hexagonal NbB2, +1.2% biaxial strain in the (10-10) plane; PBEsol+DMFT; calculated VBM–CBM gap 0.00 eV [lab value: unstrained NbB2 (P6/mmm): band gap = 0 eV (a metal, no gap)]